Calculated properties

Measurements on WMoS4 (alloy, P63/mmc) find a smallest direct gap of 1.85 eV (photoluminescence). HSE06+D3(BJ) predicts that WMoS4 (Amm2) has a theoretical smallest direct gap of 2.166 eV.
hybrid DFT (HSE06) gives Hf₂N₂S (#71) (-3.6% uniaxial strain along [010], other dimensions held) a theoretical smallest direct gap of 3.293 eV.